Relaxed structures from a DFT study of Sc on Ta's site in Ta3N5 (Cmcm)

They can include metastable forms and reference structures, such as a clean host or a free molecule. Learned potentials proposed many of the starting structures, and made any amorphous part.

A periodic cell (N100ScTa59, charge +2), relaxed in r2SCAN with forces of up to 0.26 eV/Å left:
160
Lattice="5.8084 -5.1308 10.2984 5.8084 -5.1308 -10.2984 13.553 5.1308 0" pbc="T T T"
Ta 15.473 -1.349 -9.665
N 13.551 -1.967 -9.542
N 5.81 -5.029 -8.347
Ta 9.684 -3.065 -7.725
Ta 13.546 -3.104 -7.725
N 11.616 -2.388 -7.725
N 15.462 -2.414 -7.725
N 5.813 -5.033 -7.103
N 9.672 -4.627 -6.388
N 13.549 -4.644 -6.382
N 15.498 0.511 -6.374
N 9.694 -1.967 -5.877
N 13.55 -1.966 -5.907
N 17.405 -1.958 -5.943
N 21.321 -1.957 -5.944
Ta 9.695 -6.478 -5.796
N 5.802 -2.076 -5.766
Ta 7.75 -1.39 -5.785
Ta 11.624 -1.355 -5.764
Ta 15.474 -1.349 -5.785
Ta 19.359 -1.59 -5.695
Ta 13.557 -3.754 -4.544
Ta 17.389 -3.789 -4.531
Ta 9.702 -3.745 -4.543
Ta 15.472 1.376 -4.527
N 7.774 -3.174 -4.361
N 11.632 -3.153 -4.385
N 15.49 -3.152 -4.4
N 19.363 -3.177 -4.431
Ta 5.808 -3.583 -4.296
N 3.834 -3.174 -4.345
N 13.543 2.014 -4.34
N 19.352 -0.419 -4.121
N 9.699 -5.605 -3.948
N 13.591 -5.607 -3.94
N 7.796 -0.477 -3.913
N 11.637 -0.472 -3.919
N 15.449 -0.477 -3.932
N 11.62 -7.787 -2.584
Ta 9.607 -7.094 -2.598
Ta 13.64 -7.11 -2.592
N 9.71 -2.681 -2.569
N 13.568 -2.704 -2.579
N 17.434 -2.672 -2.606
N 5.812 -2.649 -2.57
N 21.263 -2.642 -2.616
Ta 3.796 -1.961 -2.554
Ta 7.833 -1.977 -2.558
Ta 11.65 -2.014 -2.576
Ta 15.491 -2.007 -2.589
Ta 19.337 -1.947 -2.562
Ta 13.529 3.181 -2.589
N 11.624 2.457 -2.544
N 15.454 2.486 -2.535
N 19.349 -0.442 -1.269
N 9.63 -5.603 -1.241
N 13.605 -5.608 -1.239
N 17.446 -5.603 -1.232
N 21.255 -5.608 -1.22
N 3.892 -0.474 -1.203
N 7.784 -0.476 -1.211
N 11.622 -0.488 -1.229
N 15.51 -0.481 -1.236
Ta 11.616 -8.717 -0.855
N 9.641 -8.306 -0.806
N 13.583 -8.306 -0.79
N 3.885 -3.157 -0.766
N 7.754 -3.157 -0.767
N 11.629 -3.163 -0.763
N 15.5 -3.15 -0.768
N 19.351 -3.115 -0.812
N 9.68 1.978 -0.751
N 13.554 1.95 -0.718
Ta 9.692 -3.77 -0.613
Ta 13.562 -3.774 -0.623
Ta 17.423 -3.757 -0.627
Ta 21.279 -3.755 -0.624
Ta 5.825 -3.734 -0.577
Ta 11.579 1.341 -0.619
Ta 15.536 1.344 -0.616
Ta 7.747 1.376 -0.607
Ta 13.551 3.535 0.547
N 11.611 -7.205 0.614
Ta 9.671 -6.522 0.63
Ta 13.559 -6.521 0.635
Ta 17.434 -6.486 0.614
Ta 7.767 -1.363 0.631
Ta 11.625 -1.391 0.621
Ta 15.494 -1.388 0.617
Ta 19.354 -1.372 0.606
Ta 3.889 -1.347 0.645
N 15.504 -7.098 0.726
N 21.277 -1.969 0.719
N 5.825 -1.967 0.761
N 9.691 -1.983 0.766
N 13.564 -1.973 0.765
N 17.433 -1.973 0.753
N 11.595 3.171 0.792
N 15.515 3.173 0.793
N 9.723 -4.664 1.22
N 13.525 -4.659 1.219
N 5.816 -4.646 1.214
N 17.441 -4.632 1.217
N 21.303 -4.619 1.223
N 3.866 0.504 1.237
N 7.74 0.487 1.232
N 11.569 0.468 1.213
N 15.543 0.471 1.211
Sc 11.613 -8.101 2.573
N 9.604 -7.414 2.573
N 13.62 -7.415 2.573
Ta 5.822 -3.11 2.573
Ta 9.695 -3.131 2.573
Ta 13.554 -3.129 2.574
Ta 17.429 -3.107 2.574
Ta 21.293 -3.068 2.574
N 3.907 -2.421 2.574
N 7.76 -2.438 2.574
N 11.627 -2.437 2.574
N 15.5 -2.437 2.574
N 19.363 -2.369 2.572
Ta 11.591 1.981 2.574
Ta 15.51 1.985 2.574
N 13.554 2.494 2.572
N 9.721 -4.664 3.928
N 13.526 -4.659 3.929
N 5.816 -4.647 3.929
N 17.441 -4.632 3.93
N 11.571 0.468 3.936
N 15.54 0.471 3.937
N 5.825 -1.969 4.386
N 9.692 -1.983 4.381
N 13.564 -1.974 4.382
N 17.433 -1.973 4.394
N 21.278 -1.969 4.427
Ta 9.671 -6.522 4.516
Ta 7.767 -1.363 4.517
Ta 11.624 -1.391 4.527
Ta 15.494 -1.389 4.532
Ta 19.354 -1.372 4.54
Ta 5.824 -3.736 5.723
Ta 9.692 -3.771 5.761
Ta 13.563 -3.774 5.77
Ta 17.424 -3.757 5.775
Ta 15.534 1.344 5.763
N 3.884 -3.157 5.911
N 7.753 -3.159 5.913
N 11.629 -3.162 5.91
N 15.5 -3.15 5.916
N 9.631 -5.602 6.387
N 11.623 -0.487 6.377
N 15.507 -0.481 6.384
N 19.347 -0.446 6.415
N 9.709 -2.679 7.716
N 13.567 -2.704 7.726
Ta 11.65 -2.013 7.724
Ta 15.49 -2.007 7.736
N 19.352 -0.424 9.269
N 11.632 -3.152 9.532
Ta 9.702 -3.745 9.691

A periodic cell (N100ScTa59, charge +4), relaxed in r2SCAN with forces of up to 0.18 eV/Å left:
160
Lattice="5.8084 -5.1308 10.2984 5.8084 -5.1308 -10.2984 13.553 5.1308 0" pbc="T T T"
Ta 15.431 -1.452 -9.721
N 13.519 -2.022 -9.558
N 18.304 0.196 -8.65
Ta 9.715 -3.096 -7.717
Ta 13.535 -3.13 -7.727
N 11.618 -2.393 -7.723
N 15.466 -2.447 -7.727
N 13.535 -4.658 -6.385
N 9.688 -4.639 -6.383
N 5.956 -4.699 -6.314
N 15.469 0.445 -6.348
N 9.687 -1.968 -5.865
N 13.546 -1.996 -5.904
N 17.421 -1.98 -5.93
N 21.304 -1.999 -5.924
Ta 9.677 -6.49 -5.808
Ta 7.755 -1.356 -5.754
Ta 11.62 -1.377 -5.752
Ta 15.48 -1.418 -5.766
Ta 19.372 -1.405 -5.756
Ta 5.808 -3.807 -4.537
Ta 13.548 -3.756 -4.541
Ta 17.424 -3.774 -4.537
Ta 9.665 -3.749 -4.534
Ta 15.532 1.316 -4.522
N 11.611 -3.173 -4.383
N 15.492 -3.161 -4.393
N 19.359 -3.173 -4.398
N 7.722 -3.148 -4.395
N 13.602 2.004 -4.388
N 3.872 -3.157 -4.349
N 9.623 -5.621 -3.955
N 13.578 -5.612 -3.943
N 7.729 -0.478 -3.909
N 11.668 -0.482 -3.911
N 15.501 -0.499 -3.907
N 19.292 -0.505 -3.894
Ta 9.585 -7.151 -2.673
N 11.614 -7.8 -2.618
Ta 13.617 -7.091 -2.597
N 9.677 -2.718 -2.571
N 13.562 -2.72 -2.577
N 17.427 -2.731 -2.569
N 21.266 -2.716 -2.61
Ta 7.73 -2.022 -2.577
Ta 11.634 -2.039 -2.584
Ta 15.491 -2.048 -2.569
Ta 19.339 -2.028 -2.586
N 11.654 2.436 -2.57
Ta 13.581 3.143 -2.633
N 5.807 -2.717 -2.547
Ta 3.882 -2.034 -2.51
N 15.482 2.431 -2.54
N 9.653 -5.592 -1.29
N 21.29 -5.645 -1.263
N 13.545 -5.621 -1.221
N 17.462 -5.607 -1.232
N 3.889 -0.498 -1.203
N 7.727 -0.508 -1.218
N 11.601 -0.505 -1.234
N 15.508 -0.498 -1.233
N 19.432 -0.506 -1.202
Ta 11.605 -8.736 -0.903
N 9.627 -8.314 -0.841
N 13.552 -8.302 -0.772
N 7.752 -3.171 -0.756
N 11.632 -3.156 -0.767
N 9.658 1.938 -0.794
Ta 21.28 -3.827 -0.661
N 3.887 -3.183 -0.74
N 15.497 -3.162 -0.742
N 19.385 -3.15 -0.732
N 13.549 1.963 -0.726
Ta 5.845 -3.77 -0.616
Ta 13.556 -3.775 -0.61
Ta 17.435 -3.764 -0.618
Ta 9.695 -3.7 -0.628
Ta 7.71 1.338 -0.63
Ta 11.548 1.317 -0.641
Ta 15.548 1.324 -0.627
Ta 9.708 -6.457 0.422
Ta 13.543 3.464 0.504
Ta 13.548 -6.54 0.637
Ta 17.411 -6.508 0.602
Ta 3.882 -1.358 0.647
Ta 7.749 -1.382 0.628
Ta 11.631 -1.39 0.629
Ta 15.493 -1.381 0.626
Ta 19.378 -1.379 0.6
N 11.541 -7.328 0.748
N 15.482 -7.099 0.718
N 9.685 -2.019 0.75
N 11.556 3.138 0.749
N 5.815 -1.993 0.769
N 13.558 -1.978 0.763
N 17.452 -1.951 0.779
N 15.499 3.195 0.78
N 21.429 -1.985 0.954
N 5.822 -4.677 1.235
N 9.776 -4.695 1.215
N 13.495 -4.679 1.224
N 17.379 -4.658 1.22
N 21.148 -4.718 1.175
N 3.875 0.497 1.226
N 7.739 0.464 1.222
N 11.587 0.471 1.204
N 15.502 0.481 1.209
N 23.3 -4.248 2.03
Ta 5.82 -3.133 2.549
N 13.539 2.683 2.546
N 13.672 -7.454 2.582
Ta 9.687 -3.157 2.577
Ta 17.335 -3.168 2.574
Ta 21.048 -3.203 2.57
Ta 13.526 -3.138 2.574
N 19.288 -2.552 2.589
N 7.757 -2.456 2.576
N 3.881 -2.446 2.573
N 11.612 -2.439 2.573
N 15.468 -2.438 2.571
Ta 11.588 1.99 2.591
Ta 15.497 2.007 2.582
Sc 11.843 -8.216 2.697
N 5.829 -4.682 3.923
N 17.402 -4.653 3.943
N 13.57 -4.646 3.931
N 11.604 0.47 3.915
N 15.488 0.464 3.904
N 9.666 -4.653 3.951
N 21.41 -1.981 4.191
N 11.542 -7.045 4.333
N 5.806 -1.989 4.377
N 9.685 -1.99 4.39
N 13.56 -1.976 4.384
N 17.46 -1.95 4.38
Ta 7.745 -1.371 4.506
Ta 11.633 -1.379 4.527
Ta 15.496 -1.382 4.52
Ta 19.382 -1.392 4.547
Ta 9.693 -6.429 4.73
Ta 5.826 -3.742 5.694
Ta 15.48 1.345 5.739
Ta 13.558 -3.763 5.772
Ta 17.444 -3.773 5.775
Ta 9.683 -3.676 5.769
N 3.877 -3.182 5.897
N 11.628 -3.152 5.91
N 15.515 -3.178 5.896
N 7.735 -3.148 5.912
N 9.674 -5.564 6.447
N 11.633 -0.485 6.365
N 15.498 -0.497 6.357
N 19.415 -0.472 6.393
N 9.689 -2.668 7.714
N 13.565 -2.705 7.713
Ta 11.653 -2.003 7.717
Ta 15.503 -2.036 7.686
N 19.363 -0.421 9.272
N 11.606 -3.167 9.512
Ta 9.683 -3.767 9.678

A periodic cell (N100ScTa59, charge -1, atomic moments summing to 0.8 μB), relaxed in r2SCAN with forces of up to 0.28 eV/Å left:
160
Lattice="5.8084 -5.1308 10.2984 5.8084 -5.1308 -10.2984 13.553 5.1308 0" pbc="T T T"
Ta 15.5 -1.362 -9.664
N 13.559 -1.973 -9.542
N 5.811 -5.016 -8.433
Ta 9.685 -3.08 -7.722
Ta 13.556 -3.11 -7.723
N 11.621 -2.402 -7.723
N 15.47 -2.417 -7.723
N 5.798 -5.03 -7.037
N 13.553 -4.653 -6.38
N 9.67 -4.638 -6.382
N 15.493 0.502 -6.373
N 9.699 -1.971 -5.876
N 13.558 -1.973 -5.906
N 17.408 -2.002 -5.925
N 21.314 -1.999 -5.929
Ta 9.674 -6.499 -5.787
N 5.804 -2.073 -5.779
Ta 7.749 -1.397 -5.792
Ta 11.63 -1.363 -5.764
Ta 15.499 -1.363 -5.782
Ta 19.361 -1.38 -5.8
Ta 9.709 -3.758 -4.542
Ta 13.568 -3.76 -4.54
Ta 17.429 -3.768 -4.547
Ta 15.465 1.371 -4.526
N 7.781 -3.177 -4.365
N 11.635 -3.164 -4.385
N 15.493 -3.161 -4.394
N 19.36 -3.159 -4.41
Ta 5.808 -3.591 -4.325
N 3.833 -3.175 -4.346
N 13.543 1.993 -4.328
N 19.348 -0.419 -4.076
N 9.691 -5.612 -3.938
N 13.584 -5.614 -3.935
N 7.784 -0.487 -3.914
N 11.634 -0.481 -3.92
N 15.467 -0.483 -3.928
N 11.621 -7.797 -2.563
Ta 9.612 -7.115 -2.593
Ta 13.63 -7.122 -2.586
N 5.813 -2.661 -2.582
N 9.706 -2.684 -2.569
N 13.561 -2.707 -2.577
N 17.425 -2.68 -2.595
N 21.268 -2.657 -2.603
Ta 3.803 -1.98 -2.554
Ta 7.825 -1.988 -2.563
Ta 11.647 -2.013 -2.566
Ta 15.488 -2.011 -2.583
Ta 19.338 -1.974 -2.6
N 11.615 2.455 -2.551
N 15.461 2.477 -2.543
Ta 13.529 3.156 -2.549
N 19.346 -0.459 -1.262
N 9.64 -5.613 -1.238
N 13.595 -5.618 -1.235
N 17.441 -5.613 -1.227
N 21.274 -5.612 -1.219
N 3.878 -0.479 -1.207
N 7.779 -0.481 -1.213
N 11.636 -0.493 -1.223
N 15.481 -0.487 -1.228
Ta 11.615 -8.725 -0.817
N 9.642 -8.305 -0.797
N 13.588 -8.305 -0.78
N 3.877 -3.165 -0.771
N 7.743 -3.166 -0.77
N 11.62 -3.183 -0.768
N 15.493 -3.173 -0.775
N 19.35 -3.135 -0.814
N 9.684 1.97 -0.757
N 13.551 1.966 -0.745
Ta 5.81 -3.755 -0.582
Ta 9.686 -3.783 -0.614
Ta 13.559 -3.783 -0.621
Ta 17.422 -3.759 -0.63
Ta 21.273 -3.758 -0.623
Ta 7.758 1.373 -0.607
Ta 11.616 1.362 -0.6
Ta 15.49 1.363 -0.597
N 11.614 -7.201 0.633
Ta 9.665 -6.533 0.643
Ta 13.559 -6.527 0.645
Ta 17.439 -6.493 0.617
Ta 3.865 -1.367 0.642
Ta 7.758 -1.375 0.629
Ta 11.62 -1.394 0.618
Ta 15.489 -1.393 0.611
Ta 19.35 -1.383 0.598
Ta 13.552 3.742 0.647
N 15.508 -7.103 0.73
N 17.426 -1.985 0.744
N 21.276 -1.977 0.718
N 5.814 -1.974 0.761
N 9.682 -1.989 0.759
N 13.555 -1.988 0.758
N 11.601 3.127 0.774
N 15.507 3.127 0.773
N 5.808 -4.654 1.219
N 9.706 -4.667 1.223
N 13.528 -4.665 1.223
N 17.444 -4.64 1.222
N 21.301 -4.629 1.226
N 3.864 0.491 1.237
N 7.743 0.478 1.232
N 11.575 0.452 1.224
N 15.528 0.453 1.223
Sc 11.614 -8.154 2.575
N 9.603 -7.414 2.575
N 13.628 -7.422 2.576
Ta 5.809 -3.109 2.575
Ta 9.691 -3.129 2.575
Ta 13.553 -3.124 2.575
Ta 17.427 -3.105 2.575
Ta 21.288 -3.073 2.576
N 3.894 -2.422 2.574
N 7.75 -2.438 2.573
N 11.618 -2.45 2.572
N 15.495 -2.448 2.573
N 19.36 -2.381 2.574
Ta 11.614 1.981 2.578
Ta 15.482 1.983 2.574
N 13.552 2.485 2.572
N 5.81 -4.654 3.931
N 9.705 -4.667 3.925
N 13.528 -4.665 3.926
N 17.443 -4.64 3.928
N 11.58 0.452 3.928
N 15.528 0.454 3.925
N 5.813 -1.973 4.384
N 9.682 -1.99 4.387
N 13.555 -1.99 4.39
N 17.426 -1.987 4.407
N 21.275 -1.978 4.434
Ta 9.663 -6.532 4.508
Ta 7.759 -1.376 4.521
Ta 11.62 -1.394 4.537
Ta 15.488 -1.391 4.537
Ta 19.348 -1.381 4.556
Ta 5.81 -3.753 5.731
Ta 15.49 1.364 5.744
Ta 9.685 -3.782 5.762
Ta 13.558 -3.782 5.768
Ta 17.421 -3.759 5.777
N 3.876 -3.163 5.919
N 7.743 -3.165 5.921
N 11.621 -3.184 5.923
N 15.494 -3.174 5.931
N 9.642 -5.612 6.388
N 11.636 -0.493 6.374
N 15.478 -0.486 6.377
N 19.341 -0.457 6.412
N 9.704 -2.686 7.721
N 13.561 -2.705 7.729
Ta 11.645 -2.015 7.718
Ta 15.486 -2.008 7.731
N 19.353 -0.421 9.225
N 11.634 -3.164 9.535
Ta 9.706 -3.755 9.694

A periodic cell (N100ScTa59, charge +1, atomic moments summing to 0.7 μB), relaxed in r2SCAN with forces of up to 0.33 eV/Å left:
160
Lattice="5.8084 -5.1308 10.2984 5.8084 -5.1308 -10.2984 13.553 5.1308 0" pbc="T T T"
Ta 15.488 -1.36 -9.661
N 13.557 -1.97 -9.536
N 5.804 -5.015 -8.415
Ta 9.688 -3.074 -7.719
Ta 13.555 -3.106 -7.718
N 11.622 -2.396 -7.718
N 15.473 -2.413 -7.718
N 5.809 -5.064 -7.1
N 9.676 -4.632 -6.378
N 13.554 -4.646 -6.375
N 15.499 0.505 -6.368
N 9.7 -1.969 -5.872
N 13.559 -1.969 -5.901
N 17.415 -1.981 -5.926
N 21.315 -1.979 -5.928
Ta 9.684 -6.486 -5.785
N 5.805 -2.078 -5.768
Ta 7.755 -1.393 -5.783
Ta 11.631 -1.36 -5.758
Ta 15.491 -1.357 -5.776
Ta 19.362 -1.443 -5.751
Ta 13.568 -3.754 -4.536
Ta 17.42 -3.771 -4.539
Ta 9.709 -3.749 -4.536
Ta 15.47 1.372 -4.521
N 7.782 -3.172 -4.354
N 11.638 -3.157 -4.377
N 15.498 -3.156 -4.388
N 19.364 -3.145 -4.421
Ta 5.811 -3.58 -4.299
N 3.834 -3.172 -4.34
N 13.543 2.005 -4.334
N 19.355 -0.412 -4.08
N 9.693 -5.606 -3.937
N 13.592 -5.607 -3.932
N 7.794 -0.482 -3.907
N 11.638 -0.477 -3.914
N 15.461 -0.48 -3.924
N 11.621 -7.786 -2.568
Ta 9.606 -7.102 -2.59
Ta 13.642 -7.112 -2.584
N 9.712 -2.684 -2.559
N 13.569 -2.707 -2.569
N 17.433 -2.679 -2.592
N 21.265 -2.656 -2.6
N 5.814 -2.647 -2.564
Ta 7.833 -1.982 -2.551
Ta 11.652 -2.014 -2.564
Ta 15.493 -2.011 -2.578
Ta 19.34 -1.962 -2.578
Ta 13.531 3.172 -2.566
Ta 3.8 -1.97 -2.546
N 11.623 2.455 -2.547
N 15.457 2.48 -2.537
N 19.351 -0.448 -1.257
N 9.637 -5.608 -1.231
N 13.602 -5.614 -1.23
N 17.447 -5.608 -1.225
N 21.269 -5.611 -1.214
N 3.885 -0.475 -1.199
N 7.785 -0.478 -1.205
N 11.634 -0.49 -1.22
N 15.496 -0.483 -1.226
Ta 11.618 -8.718 -0.831
N 9.642 -8.304 -0.794
N 13.589 -8.304 -0.781
N 3.883 -3.16 -0.764
N 7.751 -3.16 -0.76
N 11.629 -3.174 -0.757
N 15.5 -3.162 -0.763
N 19.352 -3.124 -0.804
N 9.683 1.973 -0.755
N 13.554 1.97 -0.728
Ta 9.691 -3.777 -0.606
Ta 13.563 -3.78 -0.614
Ta 17.427 -3.76 -0.621
Ta 21.278 -3.759 -0.616
Ta 5.819 -3.743 -0.572
Ta 7.755 1.376 -0.603
Ta 11.599 1.354 -0.606
Ta 15.513 1.355 -0.603
N 11.613 -7.203 0.634
Ta 9.673 -6.525 0.644
Ta 13.561 -6.524 0.648
Ta 17.438 -6.491 0.62
Ta 3.879 -1.357 0.648
Ta 7.763 -1.366 0.636
Ta 11.624 -1.389 0.623
Ta 15.494 -1.386 0.618
Ta 19.356 -1.371 0.604
Ta 13.554 3.632 0.596
N 15.508 -7.1 0.735
N 21.279 -1.971 0.727
N 5.821 -1.966 0.769
N 9.69 -1.985 0.771
N 13.562 -1.981 0.77
N 17.433 -1.976 0.758
N 11.6 3.141 0.78
N 15.512 3.144 0.782
N 9.718 -4.665 1.23
N 13.528 -4.663 1.228
N 5.812 -4.647 1.225
N 17.445 -4.637 1.225
N 21.305 -4.628 1.23
N 3.866 0.497 1.241
N 7.745 0.485 1.237
N 11.579 0.461 1.223
N 15.532 0.463 1.222
Sc 11.615 -8.139 2.581
N 9.602 -7.415 2.581
N 13.625 -7.421 2.581
Ta 5.814 -3.108 2.582
Ta 9.693 -3.128 2.58
Ta 13.555 -3.129 2.58
Ta 17.43 -3.11 2.58
Ta 21.291 -3.075 2.58
N 3.898 -2.417 2.581
N 7.756 -2.437 2.58
N 11.626 -2.444 2.58
N 15.5 -2.444 2.579
N 19.363 -2.38 2.581
Ta 11.609 1.981 2.58
Ta 15.494 1.984 2.58
N 13.555 2.491 2.564
N 9.714 -4.665 3.931
N 13.528 -4.664 3.932
N 5.811 -4.646 3.936
N 17.445 -4.637 3.935
N 11.584 0.462 3.933
N 15.529 0.464 3.934
N 5.82 -1.967 4.393
N 9.689 -1.982 4.388
N 13.562 -1.98 4.389
N 17.431 -1.974 4.402
N 21.277 -1.97 4.434
Ta 9.669 -6.524 4.518
Ta 7.762 -1.366 4.526
Ta 11.623 -1.387 4.538
Ta 15.492 -1.385 4.543
Ta 19.354 -1.368 4.556
Ta 5.815 -3.739 5.736
Ta 9.69 -3.775 5.766
Ta 13.563 -3.78 5.774
Ta 17.426 -3.76 5.781
Ta 15.504 1.363 5.756
N 3.878 -3.156 5.921
N 7.751 -3.158 5.921
N 11.628 -3.171 5.915
N 15.499 -3.16 5.922
N 9.637 -5.606 6.392
N 11.639 -0.485 6.378
N 15.49 -0.478 6.383
N 19.348 -0.447 6.418
N 9.712 -2.684 7.72
N 13.567 -2.705 7.728
Ta 11.652 -2.011 7.723
Ta 15.49 -2.007 7.736
N 19.353 -0.419 9.247
N 11.636 -3.156 9.536
Ta 9.707 -3.749 9.698

A periodic cell (N100ScTa59, charge +3, atomic moments summing to 0.7 μB), relaxed in r2SCAN with forces of up to 0.16 eV/Å left:
160
Lattice="5.8084 -5.1308 10.2984 5.8084 -5.1308 -10.2984 13.553 5.1308 0" pbc="T T T"
Ta 15.472 -1.344 -9.66
N 13.552 -1.963 -9.536
N 5.813 -5.014 -8.314
Ta 9.687 -3.056 -7.721
Ta 13.546 -3.102 -7.72
N 11.614 -2.386 -7.721
N 15.464 -2.417 -7.721
N 5.815 -5.016 -7.128
N 9.671 -4.62 -6.386
N 13.55 -4.641 -6.38
N 15.504 0.517 -6.369
N 9.696 -1.963 -5.87
N 13.551 -1.963 -5.905
N 17.403 -1.951 -5.94
N 21.327 -1.948 -5.944
Ta 9.702 -6.469 -5.796
N 5.805 -2.092 -5.757
Ta 7.763 -1.384 -5.764
Ta 11.629 -1.35 -5.76
Ta 15.472 -1.344 -5.782
Ta 19.362 -1.666 -5.659
Ta 13.552 -3.753 -4.543
Ta 17.367 -3.797 -4.521
Ta 9.703 -3.741 -4.536
Ta 15.475 1.378 -4.519
N 11.632 -3.15 -4.381
N 15.487 -3.152 -4.398
N 19.367 -3.191 -4.423
Ta 5.811 -3.588 -4.258
N 3.839 -3.174 -4.331
N 7.773 -3.172 -4.35
N 13.546 2.017 -4.34
N 19.354 -0.428 -4.129
N 9.705 -5.602 -3.949
N 13.597 -5.604 -3.94
N 7.802 -0.47 -3.904
N 11.644 -0.468 -3.915
N 15.443 -0.476 -3.929
N 11.623 -7.776 -2.596
Ta 9.604 -7.084 -2.598
Ta 13.647 -7.102 -2.596
N 9.715 -2.68 -2.564
N 13.571 -2.703 -2.576
N 17.436 -2.67 -2.607
N 21.262 -2.637 -2.617
Ta 11.654 -2.013 -2.576
Ta 15.493 -2.006 -2.585
Ta 13.53 3.195 -2.603
N 5.815 -2.639 -2.549
Ta 3.794 -1.952 -2.545
Ta 7.841 -1.97 -2.546
Ta 19.337 -1.934 -2.539
N 11.627 2.46 -2.536
N 15.454 2.491 -2.527
N 19.35 -0.434 -1.264
N 9.63 -5.597 -1.24
N 13.612 -5.602 -1.24
N 17.452 -5.599 -1.228
N 21.251 -5.606 -1.214
N 3.898 -0.47 -1.194
N 7.789 -0.473 -1.202
N 11.62 -0.487 -1.227
N 15.517 -0.48 -1.235
Ta 11.619 -8.719 -0.884
N 9.647 -8.306 -0.811
N 13.582 -8.304 -0.793
N 3.891 -3.154 -0.758
N 7.761 -3.153 -0.759
N 11.634 -3.156 -0.759
N 15.503 -3.144 -0.764
N 19.354 -3.113 -0.803
N 13.558 1.94 -0.72
N 9.678 1.979 -0.744
Ta 9.699 -3.763 -0.608
Ta 13.566 -3.767 -0.621
Ta 17.426 -3.754 -0.623
Ta 21.283 -3.753 -0.622
Ta 5.835 -3.725 -0.563
Ta 11.559 1.334 -0.622
Ta 15.563 1.336 -0.616
Ta 7.743 1.378 -0.6
Ta 13.553 3.466 0.515
N 11.614 -7.221 0.613
Ta 9.663 -6.519 0.618
Ta 13.573 -6.515 0.622
Ta 17.438 -6.481 0.618
Ta 7.774 -1.359 0.641
Ta 11.629 -1.39 0.628
Ta 15.498 -1.388 0.624
Ta 19.355 -1.369 0.614
N 15.506 -7.093 0.727
N 21.28 -1.966 0.722
Ta 3.895 -1.337 0.653
N 5.83 -1.964 0.767
N 9.697 -1.983 0.772
N 13.567 -1.97 0.77
N 17.436 -1.969 0.759
N 11.595 3.18 0.797
N 15.52 3.184 0.801
N 9.733 -4.667 1.222
N 13.524 -4.659 1.22
N 5.823 -4.644 1.222
N 17.443 -4.628 1.221
N 21.311 -4.614 1.227
N 3.863 0.512 1.242
N 7.742 0.49 1.237
N 11.568 0.474 1.215
N 15.548 0.477 1.213
Sc 11.617 -7.977 2.577
N 9.607 -7.4 2.578
N 13.622 -7.398 2.578
Ta 5.829 -3.109 2.578
Ta 9.699 -3.134 2.577
Ta 13.556 -3.132 2.577
Ta 17.432 -3.105 2.578
Ta 21.298 -3.062 2.578
N 3.91 -2.424 2.578
N 7.767 -2.439 2.577
N 11.632 -2.434 2.577
N 15.503 -2.432 2.577
N 19.369 -2.367 2.576
Ta 11.582 1.985 2.578
Ta 15.525 1.989 2.577
N 13.556 2.531 2.577
N 9.73 -4.667 3.933
N 13.525 -4.659 3.935
N 5.823 -4.644 3.931
N 17.442 -4.628 3.935
N 11.568 0.474 3.94
N 15.548 0.476 3.942
N 5.83 -1.965 4.388
N 9.697 -1.983 4.382
N 13.567 -1.97 4.385
N 17.436 -1.969 4.396
N 21.281 -1.966 4.434
Ta 9.663 -6.519 4.537
Ta 7.774 -1.36 4.516
Ta 11.629 -1.39 4.527
Ta 15.497 -1.389 4.532
Ta 19.355 -1.368 4.541
Ta 5.836 -3.724 5.719
Ta 9.699 -3.763 5.763
Ta 13.566 -3.767 5.776
Ta 17.427 -3.754 5.779
Ta 15.563 1.336 5.771
N 3.892 -3.155 5.913
N 7.762 -3.154 5.914
N 11.634 -3.156 5.914
N 15.503 -3.143 5.919
N 9.632 -5.597 6.395
N 11.621 -0.486 6.383
N 15.516 -0.48 6.391
N 19.351 -0.435 6.417
N 9.713 -2.677 7.72
N 13.57 -2.703 7.731
Ta 11.654 -2.012 7.731
Ta 15.493 -2.005 7.74
N 19.355 -0.428 9.283
N 11.632 -3.15 9.537
Ta 9.703 -3.74 9.692
